Task: estimate the PET-OMAD-S (machine-learned potential) result for TiRh₄Al₅ (space group P4/mmm, no. 123).
Answer: elastic constant C44 109.9 GPa, Poisson's ratio (Hill average) 0.266, longitudinal speed of sound in a polycrystal 6.294 km/s, transverse speed of sound in a polycrystal 3.553 km/s and elastic Debye temperature 491.8 K

Q: What does PBEsol give for K4MgCdSn2 (space group P-6m2)?
A: The elastic constant C44 is 9.72 GPa, the Poisson's ratio (Hill average) is 0.193, the longitudinal speed of sound in a polycrystal is 3.059 km/s, the transverse speed of sound in a polycrystal is 1.887 km/s and the elastic Debye temperature is 188.9 K.

Task: estimate the PET-OMAD-S (machine-learned potential) result for Hf3RhCu2 (space group P4/mmm).
Answer: elastic constant C44 51.39 GPa and Poisson's ratio (Hill average) 0.388

Q: What does PET-OMat-S (machine-learned potential) give for Ti5Ga2N3 (space group R-3m)?
A: The elastic constant C44 is 121.1 GPa and the Poisson's ratio (Hill average) is 0.230.

Task: estimate the EAM (force field) result for Pd₇Ag₆ (space group R3̄m, no. 166).
Answer: elastic constant C44 18.57 GPa, Poisson's ratio (Hill average) 0.395, longitudinal speed of sound in a polycrystal 4.082 km/s, transverse speed of sound in a polycrystal 1.704 km/s and elastic Debye temperature 225.7 K

Q: What does GFN1-xTB (tight binding) give for SnGe5Si2 (space group I-4)?
A: The elastic constant C44 is 41.73 GPa, the Poisson's ratio (Hill average) is 0.299, the Vickers hardness (empirical estimate) is 5.174 GPa, the longitudinal speed of sound in a polycrystal is 5.112 km/s, the transverse speed of sound in a polycrystal is 2.736 km/s and the elastic Debye temperature is 313.7 K.

Task: estimate the PET-OMat-S+D3(BJ) (machine-learned potential) result for ordered Mg₀.₂₅Hg₀.₂₅Zn₀.₅Te (space group I4̄2m, no. 121).
Answer: elastic constant C44 23.35 GPa, highest zone-centre vibration of the computed cell 277.9 cm⁻¹, Poisson's ratio (Hill average) 0.327, longitudinal speed of sound in a polycrystal 3.351 km/s, transverse speed of sound in a polycrystal 1.698 km/s and elastic Debye temperature 180.4 K

Task: estimate the MACE-MPA-0 (machine-learned potential) result for Ba₄SbBiO (space group I4mm, no. 107).
Answer: elastic constant C44 12.12 GPa, Poisson's ratio (Hill average) 0.255, longitudinal speed of sound in a polycrystal 2.941 km/s, transverse speed of sound in a polycrystal 1.686 km/s and elastic Debye temperature 165.2 K

Task: estimate the PET-OMat-S (machine-learned potential) result for AlSnS₂ (space group I4/mcm, no. 140).
Answer: elastic constant C44 10.99 GPa, Poisson's ratio (Hill average) 0.342, longitudinal speed of sound in a polycrystal 3.994 km/s, transverse speed of sound in a polycrystal 1.959 km/s and elastic Debye temperature 226.7 K

Q: What does r²SCAN give for cubic SrRuO3 (space group Pm-3m)?
A: The elastic constant C44 is 76.37 GPa, the largest spin moment on one atom is 1.268 μB, the Poisson's ratio (Hill average) is 0.277, the longitudinal speed of sound in a polycrystal is 6.944 km/s, the transverse speed of sound in a polycrystal is 3.860 km/s and the elastic Debye temperature is 555.7 K.
Measurements on SrRuO3 (Pnma) find an ordered moment of 1.4 μB (for Ru, at a low temperature, by neutron diffraction, on a powder), a Poisson's ratio of 0.343 (polycrystal, 97% dense, ultrasonic pulse-echo), a longitudinal speed of sound of 6.312 km/s (polycrystal, 295 K, experimental column of Table IV), a transverse speed of sound of 3.083 km/s (polycrystal, 295 K, experimental column of Table IV) and a Debye temperature of 413 K (polycrystal, calorimetric, T^3 term of the low-temperature specific heat).

Task: estimate the PBEsol result for MgBeSnPbAs4 (space group I-4).
Answer: elastic constant C44 34.66 GPa, highest zone-centre vibration of the computed cell 494.1 cm⁻¹, energy of mixing from MgBeSn2As4 and MgBePb2As4 in the I-4 structure 5.263 meV/atom, Poisson's ratio (Hill average) 0.294, longitudinal speed of sound in a polycrystal 4.098 km/s and transverse speed of sound in a polycrystal 2.212 km/s

Q: What does PET-MAD-S 1.6 (machine-learned potential) give for ordered Cd₀.₇₅Zn₀.₂₅S₀.₇₅Te₀.₂₅ (space group R3m, no. 160)?
A: The elastic constant C44 is 16.35 GPa, the Poisson's ratio (Hill average) is 0.351, the longitudinal speed of sound in a polycrystal is 4.015 km/s, the transverse speed of sound in a polycrystal is 1.923 km/s and the elastic Debye temperature is 217.4 K.